DFT results

crystal & symmetry & case & method & remark & result & measured \\
\hline
Ge2STe & Cm & neutral Ge vacancy (site 2 of 2), under -2% of biaxial strain in the (100) plane ({0001} on the underlying hexagonal axes), 36-atom cell, from the pure elements & MACE-MPA-0 (machine-learned potential) & doubtful: it relaxed to a cell whose proportions differ from the given one's by over 8% & formation energy E$_f$ -0.04 eV & - \\
Cl2 Ge1 P2 Zn2 & C2 & two-dimensional crystal, 1-layer-thick film & PBEsol+D3(BJ) & doubtful & valence band maximum below the vacuum level 4.94 eV & - \\
I2 Mo1 P2 Re1 & Pmc2$_1$ & - & MACE-MPA-0 (machine-learned potential) & doubtful: it includes the strain energy of another functional's geometry & heat of formation 0.04 eV atom⁻¹ & - \\
Cd1 O1 & F$\bar{4}$3m & (110) slab, t$_{film}$ = 7.2 Å & r²SCAN & - & calculated band-gap energy 0.87 eV & bulk Cd1 O1 (Fm-3m): optical gap = 2.1 eV (mostly optical values, may exceed electronic gap) \\
Ga3PAs2 & P3m1 & neutral P-on-Ga antisite (site 3 of 6), 36-atom cell, from the pure elements & MACE-MPA-0 (machine-learned potential) & - & formation energy E$_f$ 1.91 eV & - \\
perovskite MgGeO$_3$ & - & (001) slab, t$_{film}$ = 7.4 Å & r²SCAN & - & EA 4.58 eV & - \\
Ni & Fm$\bar{3}$m & (001) slab, t$_{film}$ = 8.7 Å & GGA-PBE & doubtful: it includes the strain energy of another functional's geometry & surface formation energy 2.22 J m-2 & Ni (Fm-3m): mean surface energy = 2.28 J/m² (solid-vapor surface) \\
Fe & Fd$\bar{3}$m & (001) slab, t$_{film}$ = 6.1 Å & GGA-PBE & - & surface formation energy 2.57 J m-2 & Fe (bcc, Im-3m): mean surface energy = 2.1 J/m² \\
C1 Si1 & P3m1 & - & HSE & - & calculated largest spacing between adjacent energy levels near the Fermi level 2.671 eV; calculated ε(lowest unoccupied) − ε(highest occupied) 2.671 eV & C1 Si1 (6H, P63mc): band gap = 2.86 eV (300 K) \\
rock-salt InP & Fm$\bar{3}$m & - & GGA-PBE & doubtful & density of states within about 0.4 eV of the Fermi energy 0.506 states/eV per atom & - \\
B2 Mg2 O5 & P$\bar{1}$ & - & PBE0@PBE & - & calculated largest spacing between adjacent energy levels near the Fermi level 7.727 eV; calculated ε(lowest unoccupied) − ε(highest occupied) 7.727 eV & - \\
Ba2 O6 Sn1 Zr1 & P4/mmm & neutral Ba monovacancy, 30-atom simulation cell, with respect to the elemental phases & SevenNet-0 (machine-learned potential) & - & formation energy E$_f$ 8.01 eV & - \\
ordered AlTe$_{0.25}$Se$_{0.25}$S$_{0.5}$ & P3m1 & - & r2SCAN+D3(BJ) & - & calculated largest spacing between adjacent energy levels near the Fermi level 0.601 eV; calculated ε(lowest unoccupied) − ε(highest occupied) 0.601 eV & - \\
LaB5P & P4mm & - & GGA-PBE & - & heat of formation -0.17 eV atom⁻¹ & - \\
Fe1 H4 Mn1 O4 & P2/m & two-dimensional crystal, 2-layer-thick film & PW91 & not the ground state & EA 1.08 eV & - \\
Al10 Mo1 Nb1 & R$\bar{3}$ & neutral Al-on-Mo antisite, 48-atom simulation cell, with respect to the elemental phases & GGA-PBEsol & doubtful: it includes the strain energy of another functional's geometry & formation energy E$_f$ 2.18 eV & - \\
ordered Cs$_{1.5}$K$_{0.5}$PtC$_2$ & P3m1 & - & GGA-PBE & - & mass per unit volume 5.032 g/cm^3; mean NN distance 2.228 Å; lattice parameter a 5.638 Å; lattice parameter c 10.50 Å; mean bond length at the Cs site for 15-fold coordination 3.796 Å; mean bond length at the K site for 15-fold coordination 3.790 Å & - \\
Hg2 Mg1 & I4/mmm & (110) slab, t$_{film}$ = 11.1 Å & GGA-PBE & - & density of states within about 0.2 eV of the Fermi energy 0.347 states/eV per atom & - \\
Mn2SeTe & P4mm & sheet, 2 layers & LDA & doubtful & vacuum work function 4.15 eV & - \\
B2 C4 Sc3 Zr1 & Amm2 & - & r²SCAN & - & volume 11.9 Å³ per atom & - \\
Al1 Cl3 & - & two-dimensional crystal & PW91 & - & EA 2.40 eV & - \\
ordered Sb$_2$Se$_{1.5}$Te$_{1.5}$ & C2/m & (010) slab, t$_{film}$ = 8.3 Å & GGA-PBEsol & - & EA 4.09 eV & - \\
As7 Ga5 In2 & P1 & neutral As monovacancy (site 2 of 7), 28 atoms/cell & GGA-PBE & - & calculated ε(lowest unoccupied) − ε(highest occupied) 0.000 eV & - \\
ordered InTe$_{0.5}$Se$_{0.5}$ & R3m & two-dimensional crystal, 2-layer-thick film & PBE+D4 & doubtful & valence band maximum below the vacuum level 5.06 eV & - \\
Ba1 Tl2 & P6$_3$/mmc & - & GGA-PBEsol & - & volume 32.9 Å³ per atom & - \\
hcp Ir & P6$_3$/mmc & Ni on a lattice site, on 1 of 36 sublattice sites & PET-OMat-S (machine-learned potential) & - & substitutional energy -0.05 eV & - \\
TiAu4 & I4/m & (110) surface, 13.6 Å film & LDA & - & surface formation energy 1.63 J m-2 & - \\
S1 Se1 W1 & R3m & - & PBE0@PBE & - & calculated band-gap energy 1.89 eV & S1 Se1 W1 (R3m): optical gap = 1.84 eV (film, 1 layer, photoluminescence band centre) \\
LaRu2P2 & I4/mmm & (101) surface, 11.3 Å film & GGA-PBEsol & - & vacuum work function 4.69 eV & - \\
beta-TaNO & - & (001) slab, t$_{film}$ = 10.2 Å & AM05 & doubtful: it includes the strain energy of another functional's geometry & surface formation energy 1.86 J m-2 & - \\
Bi1 Sb1 Te3 & - & two-dimensional crystal & r2SCAN+rVV10 & doubtful & valence band maximum below the vacuum level 4.52 eV & - \\
ordered MoS$_{0.75}$Te$_{1.25}$ & - & Te-site As (site 2 of 5) in a sheet, with 20% arsenic & r²SCAN & doubtful & vacuum work function 5.09 eV & - \\